First-principles data

Compound & Symmetry & System & Functional & Remark & Result & measured \\
\hline
gold(001) surface & I4/mmm & thickness t = 5.7 Å & DFT-LDA & doubtful: it includes the strain energy of another functional's geometry & surface energy per unit area 1.6 J/m2 & Au (fcc, Fm-3m): mean surface energy 1.4 J/m² (solid surface tension) \\
ordered Hf$_{0.5}$Ti$_{0.5}$MoSi$_2$ & C2/m & neutral antisite Mo on the Ti sublattice, 32-atom supercell & GGA-PBEsol & - & mean density of states in a window of roughly ±0.4 eV centred on E$_F$ 0.447 states/eV per atom & - \\
NiAs-type CrSb & P63/mmc & (10-10) surface, 7.0 Å film & GGA-PBE & doubtful: a reported test of magnetic order or of stability may not show what is said of it & spin polarisation in the vicinity of the Fermi level 61.65 % & - \\
Zr$_2$V$_3$Fe & R$\bar{3}$m & Sc-on-Zr substitution, 12.5% Sc-doped & DFT-LDA & - & mean density of states in a window of roughly ±0.4 eV centred on E$_F$ 1.001 states/eV per atom & - \\
V2NbB3 & P-3m1 & - & GGA-PBE & - & cell volume per atom 11 Å³/atom & - \\
Mg$_2$H$_2$O$_3$ & P$\bar{3}$m1 & - & PBEsol+D3 & - & computed bandgap energy 4.0 eV & - \\
ordered WS$_{1.5}$Se$_{0.5}$ & P2/m & - & PBE+D3(BJ) & - & computed minimum direct band gap 1.332 eV & - \\
SnSSe & C2/m & freestanding sheet, 3 ML & DFT-LDA & - & electron affinity 5.6 eV & - \\
Na$_2$MnCoAs$_2$ & P$\bar{4}$m2 & neutral Mn vacancy, 24-atom supercell & GGA-PBEsol & doubtful & average outward movement of the atoms coordinating the defect site -0.168 Å; largest host-atom relaxation distance 0.247 Å & - \\
ordered SrHf$_{0.75}$Zr$_{0.25}$O$_3$ & P4/m & - & GGA-PBE & doubtful & hole conductivity effective mass (directional harmonic mean) 2.513 m_e & - \\
NaNbO3 & R3c & (11-20) surface, 10.8 Å film & GGA-PBEsol & - & electron affinity 3.8 eV & - \\
TiNiGe2 & Pmn21 & (100) surface, 7.7 Å film & PW91 & - & workfunction 4.3 eV & - \\
Ag$_2$Al$_5$ & R$\bar{3}$m & Cd-on-Al substitution (site 1 of 3), 20% Cd-doped & revPBE & - & mean density of states in a window of roughly ±0.4 eV centred on E$_F$ 0.336 states/eV per atom & - \\
In4GaP5 & Imm2 & (100) surface, 8.2 Å film & GGA-PBEsol & - & surface energy per unit area 0.7 J/m2 & - \\
Li$_2$TiGeO$_5$ & P4/nmm & - & MACE-MPA-0 (machine-learned potential) & - & cell volume per atom 11 Å³/atom & - \\
ordered Ba$_{0.5}$Sr$_{0.5}$Hf$_{0.5}$Ti$_{0.5}$O$_3$ & Pmmm & - & LAK & doubtful & hole conductivity effective mass (directional harmonic mean) 1.298 m_e & - \\
germanium antimonide(001) surface & Fm$\bar{3}$m & thickness t = 11.4 Å & GGA-PBE & doubtful: it includes the strain energy of another functional's geometry & surface energy per unit area 0.1 J/m2 & - \\
zinc-blende hafnium monocarbide(110) surface & - & thickness t = 8.8 Å & PET-OMat-S (machine-learned potential) & - & surface energy per unit area 1.9 J/m2 & HfC (phase not stated): mean surface energy 1.825 J/m² (1773 K, multiphase equilibrium) \\
NbWS$_4$ & Pmma & freestanding sheet, 1L & PBE+D3(BJ) & - & mean density of states in a window of roughly ±0.2 eV centred on E$_F$ 0.457 states/eV per atom & - \\
B31 nickel monosilicide & - & - & r²SCAN+rVV10 & - & formation enthalpy -0.5 eV/atom & formation enthalpy -20.6 kcal/mol (298 K) \\
carbon & R$\bar{3}$m & freestanding sheet, 5 ML & r²SCAN+rVV10 & - & cleavage energy 0.4 J/m2 & - \\
TiTaGe$_2$Si$_2$(100) surface & C2 & thickness t = 6.5 Å & GGA-PBE & - & surface energy per unit area 1.7 J/m2 & - \\
TiAg & P4/nmm & (110) surface, 4.0 Å film & WC & doubtful: it includes the strain energy of another functional's geometry & surface energy per unit area 1.9 J/m2 & - \\
Bi3Se4 & R-3m & sheet, 1 layer & DFT-LDA & - & workfunction 4.8 eV & - \\
alpha-stannous oxide & - & - & MACE-MPA-0 (machine-learned potential) & doubtful: it includes the strain energy of another functional's geometry & formation enthalpy -1.4 eV/atom & formation enthalpy -285.8 kJ/mol (298 K, Barin thermochemical tables) \\
MgYAg & P31m & neutral Y vacancy, 27-atom cell, from the pure elements & r²SCAN+D3(BJ)-ATM & doubtful: it includes the strain energy of another functional's geometry & E$_{form}$ 2.6 eV & - \\
Be$_4$MnRu & P6$_3$mc & neutral Ru vacancy, 36-atom supercell & GGA-PBE & - & average outward movement of the atoms coordinating the defect site 0.012 Å; largest host-atom relaxation distance 0.130 Å & - \\
WMoSe2Te2 & Pm & - & DFT-LDA & doubtful & conduction-band effective mass 0.55 m_e & - \\
Ba3GeO5 & I4/mcm & neutral Ba vacancy (8-fold site), 36-atom cell & DFT-LDA & - & average outward movement of the atoms coordinating the defect site 0.144 Å; largest host-atom relaxation distance 0.209 Å & - \\
ordered Cd$_{0.5}$Hg$_{0.5}$Se$_{0.5}$Te$_{0.5}$(11$\bar{2}$0) surface & P3m1 & thickness t = 9.1 Å & GGA-PBE & - & mean distance to the closest neighbouring atom 2.694 Å; distance between the top and bottom atomic planes of the slab 7.575 Å; shortest interatomic distance d$_{min}$ 2.618 Å & - \\
C16 Zr$_2$Ni & - & neutral Ni vacancy, 24-atom supercell & GGA-PBE & - & average outward movement of the atoms coordinating the defect site 0.005 Å; largest host-atom relaxation distance 0.073 Å & - \\
rhombohedral Ca3SiO5 & R3m & neutral O vacancy (site 2 of 9), 27-atom cell, from the pure elements & SevenNet-0+D3(BJ) (machine-learned potential) & - & E$_{form}$ 6.2 eV & - \\